Computed values

r2SCAN meta-GGA gives Ni₃Ge₂ in No. 62 a G of 73 GPa and an E-modulus of 193 GPa.

Boltzmann equation in r2SCAN+rVV10 gives PbBiTe4 in R-3m (temperature: 300) an orientation-averaged phonon thermal conductivity at room temperature from r²SCAN Boltzmann transport calculations of 1.06 W/(m K), a mean ratio of phonon line width to phonon frequency at room temperature (DFT-BTE, r2SCAN) of 3.69 % and a fractional contribution of intermode tunnelling to κph at room temperature from the phonon Boltzmann equation in r2SCAN of 17.00 %.

HSE06, on the structure from r2SCAN+rVV10 gives Sb2S5 in Ama2 an optical dielectric constant ε∞ calculated with HSE06 of 6.31.

r2SCANh gives CuTaO₃ in No. 167 a static dielectric constant of 228.7.

r2SCAN meta-GGA predicts that BeGaBO₄ in No. 82 has a volume of 8.6 Å³/atom.

r2SCAN+rVV10 gives Tl₂SnTe₃ in No. 71 a ΔEf of -0.26 eV/atom.

r2SCAN meta-GGA gives SrRh₂Bi₂ (103) in No. 129 a γ_surf of 0.72 J m-2.

r2SCAN meta-GGA predicts that Y₂Zr₂N₃ (001) in No. 12 has a WF of 3.60 eV.

r2SCAN meta-GGA predicts that Al₂Ti₃Si₂O₁₃ in No. 149 has a magnetization M of 0.00 μB per atom.

r2SCAN meta-GGA gives Li3CaHf8Zr4N16 in I4/mmm a ρ of 9.46 g/cm^3, an energy relative to the most stable decomposition products of 65 meV per atom, a cohesive energy per atom of 6.69 eV/atom and an electronic density of states at the Fermi level N(EF) of 0.12 per eV per atom.

r2SCANh gives Bi₂Ti₃O₉ in No. 11 a ΔEf of -2.59 eV/atom.

r2SCAN+rVV10 gives Ti6Ru6GeAsP4 in P-62m a volume of 14.1 Å³/atom.

r2SCAN meta-GGA predicts that ZnAl₁₀O₁₆ in No. 160 has a G of 115 GPa and an E-modulus of 292 GPa.

r2SCAN meta-GGA gives the (10-1) surface of Cs5SiBiAs2 in P21/m (remark: perhaps lowered by a distortion) a γ_surf of 0.14 J m-2.

r2SCAN meta-GGA predicts that the (001) surface of BaMgPt2O6 in C2221 (remark: may be polar) has a γ_surf of 1.54 J m-2.

r2SCAN meta-GGA gives NaPd₃H₄ in No. 55 a ρ of 7.45 g/cm^3, an energy relative to the most stable decomposition products of 46 meV per atom, a cohesive energy per atom of 3.01 eV/atom and an electronic density of states at the Fermi level N(EF) of 0.15 per eV per atom.

r2SCAN meta-GGA predicts that the (110) surface of CaIn4Te3 in I4/mcm has a VBM depth below vacuum of 4.09 eV.

r2SCAN+U+rVV10 gives Rb₂Ni₃O₇ in No. 2 a G of 26 GPa and an E-modulus of 71 GPa.

r2SCAN meta-GGA predicts that Mg₆GaSi₂ (011̄1) in No. 164 has a γ_surf of 0.69 J m-2.

PBEsol, with HSE06's band energies gives WSeS in No. 187 (carriers: electrons) an electron mobility along the highest-mobility axis (full matrix elements) of 450 cm² V⁻¹ s⁻¹, a basal-plane electron mobility (tetragonal, trigonal or hexagonal crystal) of 450 cm² V⁻¹ s⁻¹, a mobility of electrons along the unique axis c of a uniaxial crystal of 8 cm² V⁻¹ s⁻¹, a weighted electron mobility of 530 cm² V⁻¹ s⁻¹, an electron momentum relaxation time of 82 fs and a magnitude of the Seebeck coefficient at an electron concentration of 10¹⁸ cm⁻³ in that model of 470 uV/K.

Boltzmann equation in PET-MAD, on a structure that the potential relaxed and DFT didn't gives LaOI in No. 129 (temperature: 300) an off-diagonal fraction κOD/κL at room temperature (phonon Boltzmann transport, MLFF) of 2.00 %, a τ_4ph⁻¹/τ_tot⁻¹ for heat-carrying phonons at room temperature (machine-learned potential, Boltzmann equation) of 12.0 %, a phonon mean free path at 50% cumulative lattice thermal conductivity at room temperature (BTE, machine-learning potential) of 14.8 nm, a BTE-calculated a-axis lattice thermal conductivity κL at room temperature using a machine learning potential (MLP) of 5.66 W/(m K), a lattice thermal conductivity along the b axis at room temperature from the Boltzmann transport equation with a machine-learning potential of 5.66 W/(m K) and a κL along c at room temperature (MLIP-BTE) of 0.71 W/(m K).

r2SCAN+rVV10 predicts that Sr₂Mg₂CrH₈ in No. 166 has a maximum on-site magnetic moment of 0.79 Bohr magnetons, a Js of 0.00 T and a magnetic energy difference ΔE = E_other − EFM (lowest-energy other order) of -45 meV per magnetic atom.

In experiments on GeS2 (P21/c), the formation enthalpy is -125 kJ/mol, or -0.431 eV per atom (at 298 K, by fluorine bomb calorimetry). r2SCAN+rVV10 gives GeS₂ in No. 26 a ΔEf of -0.36 eV/atom.

r2SCAN meta-GGA gives Sr2Bi2O5 in Pnma a lattice thermal conductivity along the a axis at room temperature from the Boltzmann transport equation with r2SCAN of 1.81 W/(m K), a BTE-calculated b-direction phonon thermal conductivity κph at room temperature in r2SCAN of 3.29 W/(m K), a phonon thermal conductivity along the c axis at room temperature from r2SCAN Boltzmann transport calculations of 3.84 W/(m K), a phonon MFP at 50% of cumulative κL at room temperature from the Boltzmann transport equation with r2SCAN of 44.4 nm, a κL (avg., isotopically pure, 300 K, r2SCAN-BTE) of 2.99 W/(m K) and a Γ_4ph/Γ_total of heat-carrying phonons at room temperature (r2SCAN, BTE) of 5.9 %.